{"compound": "trigonal ScTi2Ru3", "space_group": "P-3m1", "system": "(10-12) face", "method": "DFT (r2SCAN)", "work function [eV]": 3.52}
{"compound": "monoclinic Bi4Ti3O12", "method": "DFT (r2SCAN)", "mean atomic volume [Å³ per atom]": 12.9, "lab value": "Bi4Ti3O12 (Fmmm): volume = 12.97 Å³/atom (diffraction)"}
{"compound": "cubic Ti3Ni20B6", "space_group": "Fm-3m", "method": "DFT (r2SCAN)", "mean atomic volume [Å³ per atom]": 9.8}
{"compound": "tetragonal SrZnAl3", "space_group": "I4mm", "method": "DFT (r2SCAN)", "compression modulus [GPa]": 62}
{"compound": "monoclinic TaVO5", "space_group": "P21/c", "method": "r2SCAN+U+rVV10", "theoretical density [g/cm³]": 4.67, "formation energy with respect to competing phases [meV per atom]": -12}
{"compound": "tetragonal CoNi4Zn2Si8", "space_group": "I-4m2", "method": "DFT (r2SCAN)", "ΔHf [eV/atom]": -0.35}
{"compound": "trigonal AgScSe2", "space_group": "P-3m1", "method": "perturbation theory (r2SCAN)", "ε∞ (AMSET input)": 10.2}
{"compound": "tetragonal Cs2RbBaBi4O12", "space_group": "P4/mmm", "method": "r2SCAN+rVV10", "computed band gap [eV]": 0.00}
{"compound": "Li3HTe", "space_group": "Pm-3m", "method": "DFT (r2SCAN)", "mean atomic volume [Å³ per atom]": 14.8}
{"compound": "trigonal Mg3IrPt2Bi3", "space_group": "P3m1", "method": "r2SCAN+rVV10", "mean atomic volume [Å³ per atom]": 22.0}
{"compound": "zinc-blende AlAs", "space_group": "F-43m", "method": "r2SCAN+rVV10", "mean atomic volume [Å³ per atom]": 22.7, "lab value": "volume = 22.67 Å³/atom (diffraction)"}
{"compound": "hexagonal MgTeS3", "space_group": "P63", "system": "(11-20) face", "method": "r2SCAN+rVV10", "specific surface energy [J/m^2]": 0.48}
{"compound": "trigonal SrPa2O6", "space_group": "P-3m1", "method": "DFT (r2SCAN)", "κph,a (300 K, r2SCAN BTE) [W/m·K]": 8.21, "b-axis lattice thermal conductivity at 300 K from the Boltzmann transport equation with r2SCAN [W/m·K]": 8.21, "lattice thermal conductivity along the c axis at 300 K (BTE, r2SCAN) [W/m·K]": 5.28, "MFP below which phonons contribute 50% of κ_lat at 300 K (r²SCAN, BTE) [nm]": 21.3, "Tr(κL)/3 of the isotopically pure material at 300 K (BTE, r2SCAN functional) [W/m·K]": 7.24, "relative weight of four-phonon processes in the scattering of heat-conducting phonons at 300 K (r2SCAN Boltzmann transport) [%]": 4.1}
{"compound": "rhombohedral ZrN", "space_group": "R-3m", "method": "DFT (r2SCAN)", "mean atomic volume [Å³ per atom]": 12.1, "lab value": "ZrN (Fm-3m): volume = 11.99 Å³/atom (diffraction)"}
{"compound": "orthorhombic Y2NiB10", "space_group": "Pbam", "method": "DFT (r2SCAN)", "ΔHf [eV/atom]": -0.57}
{"compound": "tetragonal YNiZnSi2", "space_group": "I-4m2", "method": "DFT (r2SCAN)", "phonon-limited resistivity at 300 K along the most conductive direction (r2SCAN) [μΩ·cm]": 11.47, "ρ_max/ρ_min over crystal directions in r2SCAN": 1.25, "phonon contribution to the resistivity at 77 K (Ziman formula, r2SCAN meta-GGA) [μΩ·cm]": 1.63, "phonon-limited (1/ρ)(dρ/dT) at T = 300 K from r2SCAN [% per K]": 0.383, "Drude momentum relaxation time at T = 300 K calculated with r²SCAN [fs]": 21.9, "r2SCAN plasma frequency [eV]": 4.26}
{"compound": "TbB3O6", "space_group": "C2", "method": "DFT (r2SCAN)", "theoretical density [g/cm³]": 4.08, "formation energy with respect to competing phases [meV per atom]": 69}
{"compound": "monoclinic BaLa2WO7", "space_group": "P21/c", "method": "DFT (r2SCAN)", "r2SCAN high-frequency relative permittivity": 4.62}
{"compound": "trigonal LuAu3In2", "space_group": "P-3m1", "method": "DFT (r2SCAN)", "computed band gap [eV]": 0.00}
{"compound": "LaMoO3", "space_group": "Pnma", "method": "r2SCAN+U", "G-modulus [GPa]": 69, "modulus of elasticity [GPa]": 183}
{"compound": "tetragonal Tl2MgSnSe4", "space_group": "I-42m", "method": "r2SCAN+rVV10", "magnetization M [μB/atom]": 0.00}
{"compound": "monoclinic W15O37N3", "space_group": "C2/m", "method": "DFT (r2SCAN)", "compression modulus [GPa]": 235}
{"compound": "cubic VGa3Sb4", "space_group": "P-43m", "system": "start: r²SCAN", "method": "G₀W₀@r2SCAN", "G0W0 quasiparticle band gap (r2SCAN starting point) [eV]": 0.89, "smallest same-spin direct gap from G0W0 on top of r²SCAN [eV]": 1.00, "CBM exchange splitting ΔEex (G₀W₀/r²SCAN) [eV]": 0.00, "exchange splitting of the valence band maximum from G₀W₀ on top of r²SCAN [eV]": 0.00}
{"compound": "pyrochlore Dy2Sn2O7", "method": "r2SCAN, without spin-orbit coupling", "conduction-band effective mass [m0]": 0.36}
{"compound": "tetragonal ZrTaC2", "space_group": "P4/nmm", "method": "DFT (r2SCAN)", "G-modulus [GPa]": 209, "modulus of elasticity [GPa]": 503}
{"compound": "orthorhombic OF2", "space_group": "Aea2", "method": "r2SCAN+rVV10", "mean atomic volume [Å³ per atom]": 13.8}
{"compound": "monoclinic Dy9S8F11", "space_group": "C2/m", "method": "r2SCAN+rVV10", "theoretical density [g/cm³]": 7.56, "formation energy with respect to competing phases [meV per atom]": 35}
{"compound": "8H-SiC", "system": "(21-30) face", "method": "DFT (r2SCAN)", "specific surface energy [J/m^2]": 3.01, "lab value": "SiC (hexagonal, P63mc): mean surface energy = 3 J/m²"}
{"compound": "hexagonal Mg2TiAlB8", "space_group": "P6/mmm", "method": "DFT (r2SCAN)", "magnetization M [μB/atom]": 0.00}
{"compound": "rhombohedral V(OH)F", "space_group": "R3m", "system": "(01-18) face", "method": "r2SCAN+rVV10", "remark": "may be polar", "specific surface energy [J/m^2]": 0.83}
{"compound": "orthorhombic ZnBe3Se4", "space_group": "Pmn21", "system": "(1 0 0) face", "method": "r2SCAN+rVV10", "specific surface energy [J/m^2]": 0.60}
{"compound": "monoclinic NaGeTaO5", "space_group": "C2/c", "method": "r2SCAN+rVV10", "mean atomic volume [Å³ per atom]": 12.6, "lab value": "volume = 12.88 Å³/atom (295 K, diffraction)"}